- YCo4Ga8 (I4/mmm, No. 139): GGA-PBE maximum local spin moment 0.000 Bohr magnetons
- Sr3Fe2WO9 (P63/mmc, No. 194): r²SCAN maximum local spin moment 4.060 Bohr magnetons
- Ba2OsGaO6 (Fm-3m, No. 225), in the unit cell of Sr2OsGaO6: r²SCAN maximum local spin moment 1.308 Bohr magnetons
- Cs2CoSe2 (Ibam, No. 72): HSE03 (remark: not the ground state) maximum local spin moment 2.483 Bohr magnetons
- CdMnFeO4 (Pnma, No. 62): r²SCAN maximum local spin moment 4.080 Bohr magnetons
- LuMnSi2 (Pnma, No. 62): GGA-PBE maximum local spin moment 1.240 Bohr magnetons
- rhombohedral BiFeO3 (R3c): GGA-PBEsol maximum local spin moment 3.684 Bohr magnetons; vs lab value: ordered moment = 4.11 μB (rhombohedrally distorted perovskite, single crystal, for Fe)
- Na2NiCr3O8 (R-3m, No. 166): PBE+U maximum local spin moment 2.310 Bohr magnetons
- Li2FeO2 (Immm): HSE06 maximum local spin moment 1.737 Bohr magnetons
- Hf2VSb3 (Cmcm): GGA-PBE maximum local spin moment 0.000 Bohr magnetons
- Mg2Cr2Zr2O9 (P-3c1, No. 165): PBE+U maximum local spin moment 2.920 Bohr magnetons
- RbKCo2F6 (P4/mmm, No. 123): r²SCAN maximum local spin moment 2.730 Bohr magnetons
- Ti2NbVO8 (Cm, No. 8), +2% (001) biaxial strain: GGA-PBEsol maximum local spin moment 1.384 Bohr magnetons, E(ε) − E(0) 9.375 meV per atom, average in-plane normal stress (+ tensile, − compressive) 6.266 GPa
- GaCoO3 (Pm-3m, No. 221): revPBE (remark: doubtful) maximum local spin moment 1.088 Bohr magnetons
- Ni3TeO6 (nickel orthotellurate) (R3, No. 146), ferromagnetic (10-10) planes stacked antiferromagnetically: mBJ maximum local spin moment 1.807 Bohr magnetons; vs lab value: Ni3TeO6 (R3): ordered moment = 2.03 μB (for Ni, neutron powder diffraction)
- CuGa2O4 (copper(II) gallate) (Fd-3m, No. 227): revPBE (remark: not the ground state) maximum local spin moment 0.565 Bohr magnetons